Simulation summary

Crystal	Symmetry	measured	Method	Remark	B$_{0}$ [GPa]
Mo3Rh	Pm-3n	-	DFT-r2SCAN	-	280
CsPbI$_{3}$	Cmcm, no. 63	CsPbI3 (Pnma): bulk modulus 14 GPa (powder, synchrotron XRD in a diamond anvil cell)	DFT-PBEsol	-	15
ordered In$_{0.8}$Al$_{0.2}$N	I$\bar{4}$m2, no. 119	-	MACE-MPA-0 (machine-learned potential)	-	128
In$_{2}$Al$_{2}$GaP$_{3}$S$_{3}$	Pmm2, no. 25	-	DFT-PBEsol	-	47
Sr$_{2}$MgSb$_{2}$	Cmc2$_{1}$, no. 36	-	DFT-PBEsol	-	33
Ca$_{2}$MnN$_{3}$	P$\bar{1}$, no. 2	-	PET-OMat-S (machine-learned potential)	-	99
La$_{3}$SnSb$_{2}$	Immm, no. 71	-	PET-MAD-S 1.6 (machine-learned potential)	-	45
Rh$_{5}$Pt$_{2}$	I4/mmm, no. 139	-	DFT-PBEsol	-	294
Mn$_{7}$As$_{2}$P$_{2}$	Amm2, no. 38	-	PET-OMat-S (machine-learned potential)	-	127
BaI$_{4}$	P$\bar{1}$, no. 2	-	DFT-PBEsol	-	11
ordered In$_{0.5}$Ga$_{0.5}$AlO$_{3}$	C2/c, no. 15	-	DFT-PBEsol	-	116
ordered K$_{0.5}$Li$_{0.5}$TaO$_{3}$	R3, no. 146	-	DFT (LDA)	doubtful: the cell is unstable against strain in DFT	106
Zr$_{3}$Fe$_{2}$Ir	P4/mmm, no. 123	-	PET-OMat-S (machine-learned potential)	-	155
Ti3VIn2	Amm2	-	DFT-r2SCAN	doubtful	105
CsMgTlTe$_{2}$	C2/m, no. 12	-	PET-OMAD-S (machine-learned potential)	-	13
RuCoPbO$_{6}$	P312, no. 149	-	DFT-PBEsol	-	90
Cu$_{4}$MnTe$_{2}$Se$_{2}$	C2, no. 5	-	PET-OMat-S (machine-learned potential)	-	55
TiCu$_{2}$Ge	P4/mmm, no. 123	-	SevenNet-l3i5 (machine-learned potential)	-	126
Rb$_{2}$TlP	Amm2, no. 38	-	DFT-PBEsol	-	17
Mg2CdZnSe4	P3m1	-	DFT-PBEsol	-	52
Al2Si2SO5	Cm	-	Hartree-Fock	-	158
Co4Hf2SiGe3	Amm2	-	SevenNet-l3i5 (machine-learned potential)	-	165
γ-H$_{4}$NBr	-	H4NBr (solid, Pm-3m): bulk modulus 16.7 GPa (single crystal, 280 K, from single-crystal elastic constants, cubic)	DFT (LDA)	-	21
Ga$_{2}$SSe$_{2}$	Cm, no. 8	-	DFT-PBEsol	doubtful: it relaxed to a cell whose proportions differ from the given one's by over 8%	33